Benchmark for C6H4O2NBr (P-1)

### Volume
| source | value | notes |
|---|---|---|
| r2SCAN+rVV10 | 11.28 Å³/atom | calculated |
| expt. | 11.70 Å³/atom | 100 K, diffraction |